First-principles data

SnSi3O8 (C2/m) (-3% equibiaxial strain in (010)) was studied in DFT-PBE, where its volume per atom equals 9 Å³ per atom.
Li2GeWS6 (R3) was studied in PET-OMat-S (machine-learned potential), where its volume per atom equals 20 Å³ per atom.
Within SevenNet-l3i5 (machine-learned potential), intermetallic Ni2AgCuSn4 (P2/m) is found to have a volume per atom of 19 Å³ per atom.
Within RPBE, titanium tungsten carbide (TiWC) (P3m1) (under an applied pressure of 10 GPa) is found to have a volume per atom of 12 Å³ per atom.
yttrium scandium indium nitride (YScInN3) (I4mm) was studied in SevenNet-0+D3(BJ) (machine-learned potential), where its volume per atom equals 13 Å³ per atom.
B2 MnZn was studied in DFT-PBE, where its volume per atom equals 14 Å³ per atom. In the lab, MnZn (Pm-3m) shows a volume of 14.47 Å³/atom (diffraction).
Within DFT-PBEsol, AuSbS2 (R-3m) is found to have a volume per atom of 20 Å³ per atom.
Within DFT-PBE, Hg2PF (R3m) is found to have a volume per atom of 25 Å³ per atom.
indium chloride (In5Cl9) (R-3c) was studied in DFT-PBEsol, where its volume per atom equals 27 Å³ per atom. When In5Cl9 (R-3c) is measured, the volume is 28.01 Å³/atom (diffraction).
In2Ga2PAs3 (Pm) was studied in DFT-PBEsol, where its volume per atom equals 25 Å³ per atom.
sodium lanthanum hafnium oxide (NaLaHf2O6) (I-42m) was studied in DFT-PBEsol, where its volume per atom equals 13 Å³ per atom.
Within DFT-PBEsol, FeP2S4 (Pnma) (under an applied pressure of 3 GPa) (remark: doubtful) is found to have a volume per atom of 15 Å³ per atom.
Within PBE+rVV10L, hafnium molybdenum nitride (HfMo2N3) (P-3m1) is found to have a volume per atom of 11 Å³ per atom.
Within PET-OMAD-S (machine-learned potential), TiVSi4 (F222) (-1% biaxial strain in the (100) plane) is found to have a volume per atom of 13 Å³ per atom.
Within GFN1-xTB (tight binding), Pb2SeTe (R-3m) (+1% biaxial strain in the (0001) plane) is found to have a volume per atom of 28 Å³ per atom.
Pb2HfZrO6 (I4mm) was studied in PET-OMat-S (machine-learned potential), where its volume per atom equals 15 Å³ per atom.
MgCdTe2 (I-42d) was studied in PBEsol+D3, where its volume per atom equals 33 Å³ per atom.
In3PSb2 (I-4m2) was studied in DFT-PBE, where its volume per atom equals 33 Å³ per atom.
Within DFT-PBE, Zr3O (P6322) (-0.5% uniaxial strain along [11-20]) is found to have a volume per atom of 18 Å³ per atom. Measurements on unstrained Zr3O (R-3c) find a volume of 17.83 Å³/atom (diffraction).
Within CHGNet 0.3.0 (machine-learned potential), ytterbium rhenium manganese antimonide (YbReMnSb2) (P3m1) (under an applied pressure of 1 GPa) (remark: doubtful: it relaxed to a cell whose proportions differ from the given one's by over 8%) is found to have a volume per atom of 22 Å³ per atom.
Within DFT-PBEsol, intermetallic Au5Ag6In3 (P3m1) is found to have a volume per atom of 18 Å³ per atom.
tantalum niobium nitride (TaNb2N3) (P2_1/m) (uniaxially strained by +1% along [001]) was studied in DFT-r2SCAN, where its volume per atom equals 11 Å³ per atom.
In3GaSe3S (P3m1) was studied in rVV10, where its volume per atom equals 29 Å³ per atom.
titanium niobium bromide (TiNbBr6) (Fm-3m) (under an applied pressure of 1 GPa) was studied in DFT (LDA), where its volume per atom equals 31 Å³ per atom.